Compound & Symmetry & System & Method & Remark & Result & observed \\
\hline
HfSi$_{3}$S$_{8}$ & C2/m, #12 & - & HSE06@PBE & - & calculated minimum direct band gap 1.235 eV & - \\
BiNbO$_{4}$ & I4$_{1}$/a, #88 & - & r2SCANh & - & calculated minimum direct band gap 4.280 eV & BiNbO4 (P-1): optical gap 3.36 eV (at an unstated temperature, by diffuse reflectance, on a polycrystal) \\
NaLiGeTeO6 & R3 & -1% biaxial strain in the (0001) plane & evGW0@r2SCAN & - & calculated minimum direct band gap 6.990 eV & - \\
BaCaPb & P4/nmm, #129 & - & DFT (PBEsol) & doubtful: the gap is so narrow that the bands may be crossed or inverted & calculated minimum direct band gap 0.086 eV & - \\
K2I3BrF2 & I4mm & - & HISS & - & calculated minimum direct band gap 2.621 eV; harmonic average of the effective mass of holes over crystal directions 1.023 m0 & - \\
Ga$_{2}$Al$_{8}$P$_{4}$Sb$_{5}$As & C2, #5 & (001) plane strained biaxially by -1% & M06 & - & calculated minimum direct band gap 1.923 eV & - \\
Si2C3 & C2/m & +2% uniaxial strain along [100], other dimensions held & GFN1-xTB (tight binding) & - & calculated minimum direct band gap 1.614 eV & - \\
In7GaSe4S4 & P3m1 & +3% biaxial strain in the (0001) plane & GW (G0W0 from r2SCAN) & - & calculated minimum direct band gap 0.997 eV & - \\
CuAgSbO3 & Pc & on the lattice of CuAgBiO3 & GW (G0W0 from r2SCAN) & - & calculated minimum direct band gap 1.837 eV & - \\
PbZn$_{2}$O$_{3}$ & Immm, #71 & at 2.5 GPa & DFT (PBEsol) & - & calculated minimum direct band gap 1.838 eV & - \\
Zn4SeTe2S & Cm & +1.6% uniaxial strain along [001] & DFT-LDA & - & calculated minimum direct band gap 0.589 eV & - \\
Zr$_{3}$S$_{2}$Se$_{4}$ & P3m1, #156 & - & mBEEF & - & calculated minimum direct band gap 1.337 eV & - \\
Zn$_{2}$HfSiO$_{6}$ & R3, #146 & - & DFT (PBEsol) & - & calculated minimum direct band gap 3.443 eV & - \\
ScAl6BAs8 & P3m1 & - & HSE06 hybrid DFT & - & calculated minimum direct band gap 0.812 eV & - \\
InGa$_{4}$Sb$_{5}$ & Imm2, #44 & - & GW (G0W0 from r2SCAN) & - & calculated minimum direct band gap 0.743 eV & - \\
B$_{4}$NP$_{2}$As & P3m1, #156 & - & optPBE-vdW & doubtful: the gap is so narrow that the bands may be crossed or inverted & calculated minimum direct band gap 0.077 eV & - \\
Li$_{2}$BeSnSe$_{4}$ & I$\bar{4}$, #82 & at 1 GPa & HSE06 hybrid DFT & - & calculated minimum direct band gap 2.931 eV; harmonic average of the effective mass of holes over crystal directions 0.534 m0 & - \\
Cd2PbO4 & Pbam & - & r2SCAN meta-GGA & - & calculated minimum direct band gap 0.351 eV & - \\
Ba$_{3}$In$_{2}$O$_{6}$ & I4/mmm, #139 & - & DFT-LDA & - & calculated minimum direct band gap 1.361 eV & - \\
ScZnGaO$_{4}$ & R3m, #160 & (0001) plane strained biaxially by +2.4% & SCAN & - & calculated minimum direct band gap 2.887 eV & - \\
C$_{12}$H$_{30}$I$_{4}$N$_{2}$ & C2/m, #12 & at 3 GPa & HISS+SOC & - & calculated minimum direct band gap 3.090 eV & - \\
InAl3SbAs3 & P3m1 & +2% biaxial strain in the (0001) plane, other dimensions held & HSE06 hybrid DFT & - & calculated minimum direct band gap 1.013 eV; elastic strain energy 9.915 meV per atom; mean in-plane normal stress in the tension-positive convention 2.924 GPa & - \\
LuBrClI & P$\bar{1}$, #2 & at the lattice parameters of LaBrClI & DD-PBE0 & - & calculated minimum direct band gap 4.226 eV & - \\
C$_{12}$H$_{10}$Cl$_{2}$HgN$_{2}$O$_{4}$ & P$\bar{1}$, #2 & (001) plane strained biaxially by -1.5% & vdW-DF3-opt2 & - & calculated minimum direct band gap 2.273 eV & - \\